Calculated properties

| formula | space group | system | theory | remark | result | observed |
|---|---|---|---|---|---|---|
| Ca3BSbO3 | P6_3/mmc | - | r²SCAN | without LO-TO splitting | highest Γ-point phonon frequency 1274 cm⁻¹ | - |
| Fe6BSi2 | P-62m | - | HSE06 | - | atomic volume 11.0 Å3/atom | - |
| TiSe2 | P2_1/c | - | GFN1-xTB (tight binding) | without LO-TO splitting | highest Γ-point phonon frequency 243 cm⁻¹ | - |
| InSn | Pm-3m | - | PBEsol | - | DOS within ~0.2 eV of E_F 0.535 states/eV per atom; Fermi-surface average of v_F 13.00 10⁵ m/s; elastic modulus C11 39.47 GPa; elastic modulus C12 54.18 GPa; elastic modulus C44 10.77 GPa | - |
| Hf3SiO8 | P-43m | - | SOGGA11 | - | calculated minimum direct band gap 4.633 eV | - |
| Tl2BiOF5 | I4mm | - | HSE06 | - | calculated minimum direct band gap 3.663 eV | - |
| K2NbO3F | I4mm | - | PBEsol | - | static dielectric constant 99.8 | - |
| SrMgS2O8 | R-3 | constrained to the BaMgS2O8 lattice | GW (G0W0@HSE06) | - | calculated E_g 9.18 eV | - |
| MnNiSi4 | P4/mmm | - | optB86b-vdW | - | DOS within ~0.2 eV of E_F 0.519 states/eV per atom | - |
| YGaF6 | Fm-3m | - | DD-r2SCANH | - | calculated minimum direct band gap 13.10 eV | - |
| Y4Cu4O4SSe3 | P4mm | - | PET-OMAD-S (machine-learned potential) | without LO-TO splitting | highest Γ-point phonon frequency 589 cm⁻¹ | - |
| NaLiH2Se2 | P1 | - | r²SCAN | - | static dielectric constant 4.9 | - |
| LaSc2NSe2 | P-3m1 | - | r²SCAN | - | density 5.817 g/cm³; ⟨d_NN⟩ 2.596 angstrom; a-axis lattice constant 3.591 angstrom; cell length c 10.24 angstrom; mean distance between the selenium site and the 3 closest atoms 2.690 angstrom | - |
| TaCdI4 | C2/m | - | HSE06+D3(BJ) | - | DOS within ~0.2 eV of E_F 0.528 states/eV per atom | - |
| TaNbZnNi | P4mm | - | rSCAN | - | atomic volume 15.0 Å3/atom | - |
| gamma-InSe | R3m | biaxially strained by -1% in the (0001) plane | BEEF-vdW | - | atomic volume 32.6 Å3/atom | - |
| Mg2Y | I4/mmm | - | r²SCAN | - | Θ_D (elastic) 308.3 K | - |
| HfRuNiZn | Pmmm | - | LDA | - | DOS within ~0.2 eV of E_F 0.185 states/eV per atom; Fermi-surface average of v_F 4.674 10⁵ m/s | - |
| CsTlCu2BrCl3 | P1 | - | HSE06 | doubtful: it relaxed to a cell whose proportions differ from the given one's by over 8% | maximum phonon frequency at Γ (simulation cell) 387.1 cm⁻¹; mixing energy relative to CsTlCu2Cl4 and CsTlCu2Br4 in the I222 structure -0.034 meV/atom | - |
| MgZn3S4 | P-4m2 | on the lattice of CdZn3S4 | GW (G0W0@r2SCAN) | - | calculated minimum direct band gap 3.787 eV | Zn0.75Mg0.25S (alloy, P63mc): band gap 3.95 eV (film, 300 K, optical transmission) |
| B2NP | P-4m2 | biaxially strained by +1.2% in the (110) plane | PET-OMat-S (machine-learned potential) | - | atomic volume 8.8 Å3/atom | - |
| Au3In | Pmmn | under an applied pressure of 3 GPa | r²SCAN | - | calculated E_g 0.00 eV | - |
| MgTiF6 | Fm-3m | - | PBEsol | - | bulk modulus B_0 81 GPa | - |
| MgHfCoGa | F-43m | - | revTPSS | - | DOS within ~0.2 eV of E_F 0.593 states/eV per atom; Fermi-surface average of v_F 2.930 10⁵ m/s | - |